Calculated properties

Q: What does DFT (PBEsol) give for rock-salt LaP (Fm-3m) (remark: without LO-TO splitting)?
A: The top zone-centre optical mode is 166 cm⁻¹.

Q: What does DFT (r2SCAN) give for monoclinic Sb$_4$Se$_3$SI$_4$ (#6) (uniaxial ε_[100] = +2%, ε$_⊥$ = 0) (remark: doubtful: it includes the strain energy of another functional's geometry)?
A: The strain energy is -6.525 meV atom⁻¹.

Task: estimate the r2SCAN+rVV10 result for PbSiCTe (R3m) (at 2 GPa).
Answer: change in cell volume -6.658 %

Task: estimate the DFT (r2SCAN) result for tetragonal AlTaO$_4$ (#115) (remark: doubtful).
Answer: hole conductivity effective mass (directional harmonic mean) 1.035 m_e

Q: What does PET-MAD-S 1.6 (machine-learned potential) give for lonsdaleite Ge (under 3 GPa)?
A: The volume is 22.0 Å3/atom.
Experimentally, Ge (Fd-3m) at ambient pressure has a volume of 22.63 Å³/atom (298 K, diffraction).

Task: estimate the HSE03 result for zinc-blende Si$_{0.5}$Ge$_{0.5}$.
Answer: computed bandgap 1.02 eV
When Si0.5Ge0.5 (alloy, amorphous) is measured, the optical gap is 1.45 eV (film, hydrogenated a-Si,Ge:H, about 50 at.% Ge, glow discharge, Tauc plot).

Task: estimate the SevenNet-l3i5+D3(BJ) (machine-learned potential) result for Cd2Zn3Te5 (R3m).
Answer: E$_f$ -0.37 eV atom⁻¹

Task: estimate the MACE-MPA-0 (machine-learned potential) result for monoclinic Ta$_2$NbCN$_2$ (#6) (+2.25% uniaxial deformation along [010]).
Answer: strain energy 7.620 meV atom⁻¹ and uniaxial stress (+ tensile, − compressive) 9.353 GPa

Q: What does DFT (LDA) give for trigonal In$_3$PAs$_2$ (#156)?
A: The K$_0$ is 63 GPa.

Q: What does DFT (PBEsol) give for Mg3CdZn2O6 (P3m1) (at 7.5 GPa)?
A: The computed bandgap is 1.75 eV.

Q: What does r2SCAN+D3(BJ) give for WMoP2I2 (Pmc21)?
A: The maximum distance from P to its first-shell neighbors is 2.642 angstrom.

Q: What does MS2 give for beta-GaS (P63/mmc) (started as P63/mmc)?
A: The computed bandgap is 1.81 eV.
Experiment gives GaS (P63/mmc) a band gap of 2.59 eV (hexagonal, indirect).

Task: estimate the DFT (PBE) result for monoclinic B$_3$As$_2$Sb (#8).
Answer: computed bandgap 0.89 eV

Task: estimate the DFT (PBEsol) result for trigonal ordered Ge$_{0.625}$Si$_{0.375}$ (#156) (under 6 GPa).
Answer: minimum optical phonon frequency ω$_{min}$ at the Γ point (imaginary modes negative) 44.17 cm⁻¹

Task: estimate the DFT (PBE) result for hexagonal Co$_2$Ge (under 6 GPa).
Answer: volume 11.2 Å3/atom

Task: estimate the r2SCAN+rVV10 result for orthorhombic Zr$_2$TiWSi$_4$ (#25) (remark: doubtful: it includes the strain energy of another functional's geometry).
Answer: E$_f$ -0.42 eV atom⁻¹

Q: What does DFT (PBE) give for tetragonal RbPbI$_2$Br (#123) (under 3 GPa)?
A: The change in cell volume is -12.74 %.

Task: estimate the HSE06@PBE result for CdSnO3 (C2/m).
Answer: computed lowest direct bandgap 2.242 eV
Experimentally, CdSnO3 (Pnma) has a band gap of 3.0 eV (powder).

Q: What does DFT (PBE) give for monoclinic GeSiN$_2$O (#8) (+3% uniaxial deformation along [010])?
A: The m$_e$* is 0.45 m_e.

Task: estimate the DFT (r2SCAN) result for rhombohedral ZrSiC$_2$ (#160) (uniaxial ε_[0001] = +2.25%, ε$_⊥$ = 0).
Answer: minimum optical phonon frequency ω$_{min}$ at the Γ point (imaginary modes negative) 145.1 cm⁻¹, mean clamped-ion dielectric constant 12.57 and mean long-wavelength refractive index 3.546

Task: estimate the DFT (PBE) result for cubic MnFeCr$_4$S$_8$ (#216) (remark: not the ground state; doubtful: it includes the strain energy of another functional's geometry).
Answer: E$_f$ -0.63 eV atom⁻¹

Task: estimate the DFT (PBE) result for rhombohedral K2RuCl3Br3 (R3m, #160) (biaxially strained by +2% in the (0001) plane).
Answer: a-axis lattice constant 7.415 angstrom, c-axis lattice parameter 17.40 angstrom, crystallographic density D$_x$ 3.159 g/cm3, mean NN distance 2.668 angstrom, minimum first-shell coordination distance d$_{min}$ of K 3.511 angstrom and maximum distance from K to its first-shell neighbors 3.714 angstrom

Task: estimate the DFT (LDA) result for hexagonal MnTe (#194) (under 2 GPa) (remark: doubtful).
Answer: DOS within ~0.2 eV of E$_F$ 0.344 states/eV per atom

Q: What does DFT (PBE) give for rhombohedral PbGeSe$_3$ (#160) (lattice parameters set to PbSiSe$_3$ values)?
A: The DOS within ~0.2 eV of E$_F$ is 0.304 states/eV per atom.

Task: estimate the revPBE+D3(BJ) result for rhombohedral Bi2Se3 (R-3m).
Answer: Voigt–Reuss–Hill shear modulus 29.90 GPa, modulus of elasticity (Hill average) 74.21 GPa, elastic stiffness c11 97.73 GPa, elastic stiffness c12 24.64 GPa, elastic stiffness c13 32.30 GPa and elastic stiffness c33 62.22 GPa
Experimentally, Bi2Se3 (rhombohedral, R-3m) has a Young's modulus of 58.6 GPa (298 K, 360 nm polycrystalline (001)-oriented film on sapphire, nanoindentation).

Q: What does HSE06@PBE give for an atomically thin sheet of Si$_3$C$_5$ (remark: doubtful)?
A: The valence band maximum below the vacuum level is 5.43 eV.

Task: estimate the PET-OMAD-S (machine-learned potential) result for tetragonal SnSb (#123) (-0.75% uniaxial deformation along [110]).
Answer: strain energy 0.190 meV atom⁻¹ and uniaxial stress (+ tensile, − compressive) -0.298 GPa

Q: What does DFT (PBEsol) give for rhombohedral Hf$_2$Ti$_2$CrC$_5$ (#166) ((0001) biaxial strain, ε = +2%)?
A: The strain energy is 14.09 meV atom⁻¹ and the half-trace of the in-plane stress tensor (compression negative) is 10.54 GPa.

Task: estimate the DFT (r2SCAN) result for rock-salt TiN (Fm-3m).
Answer: volume 9.5 Å3/atom
As measured, it has a volume of 9.49 Å³/atom (diffraction).

Q: What does PET-OMAD-S (machine-learned potential) give for cubic Mo$_6$AgPt (#200) (remark: without LO-TO splitting)?
A: The top zone-centre optical mode is 231 cm⁻¹.

Task: estimate the DFT (PBEsol) result for tetragonal SrAg$_2$Si$_2$ (#139) (under 3 GPa).
Answer: DOS within ~0.2 eV of E$_F$ 0.286 states/eV per atom

Q: What does DFT (r2SCAN) give for monoclinic ordered Si$_{1.5}$Ge$_{0.5}$C (#9) (+2.4% biaxial (001) strain at constant perpendicular cell length)?
A: The mean NN distance is 2.008 angstrom, the minimum first-shell coordination distance d$_{min}$ of Si is 1.944 angstrom and the maximum distance from Si to its first-shell neighbors is 2.078 angstrom.